| Compound | Space group | System | Functional | Remark | Result | measured |
|---|---|---|---|---|---|---|
| ZrSi5N8 | Pm, #6 | on the lattice of GeSi5N8 | DFT-PBEsol | - | reciprocal of the direction-averaged inverse hole effective mass 1.176 m_0 | - |
| HfS2 | Fd-3m, #227 | +1% biaxial strain in the (111) plane | DFT-PBE | - | reciprocal of the direction-averaged inverse hole effective mass 0.494 m_0; energy difference ΔE with respect to the unstrained lattice 1.338 meV atom⁻¹; average in-plane stress (σ_xx + σ_yy)/2 (tensile > 0) 1.006 GPa | - |
| LiMnO2 | P2/c | at 4 GPa | DFT-PBE | - | reciprocal of the direction-averaged inverse hole effective mass 0.814 m_0; highest spin moment of any atom 3.417 μ_B | LiMnO2 (Pmmn): ordered moment = 3.69 μB (for Mn, at 11 K, by neutron diffraction, on a powder) |
| GeSiO4 | C2 | -0.5% uniaxial strain along [001] | DFT (LDA) | doubtful | reciprocal of the direction-averaged inverse hole effective mass 4.391 m_0 | - |
| ordered Sr0.5Ca0.5TiO3 | P4/mmm, #123 | - | DFT-r2SCAN | doubtful | reciprocal of the direction-averaged inverse hole effective mass 1.160 m_0 | - |
| orthorhombic ZnSiN2 | Pna21 | +1.5% uniaxial strain along [100] | DFT-r2SCAN | - | reciprocal of the direction-averaged inverse hole effective mass 1.142 m_0; energy difference ΔE with respect to the unstrained lattice 2.327 meV atom⁻¹; tension-positive uniaxial stress 4.945 GPa | - |
| Ba2ZrTiO6 | Fm-3m | - | DFT (LDA) | doubtful | reciprocal of the direction-averaged inverse hole effective mass 1.175 m_0 | - |
| InGa5As6 | P3m1, #156 | - | rSCAN | - | reciprocal of the direction-averaged inverse hole effective mass 0.125 m_0 | - |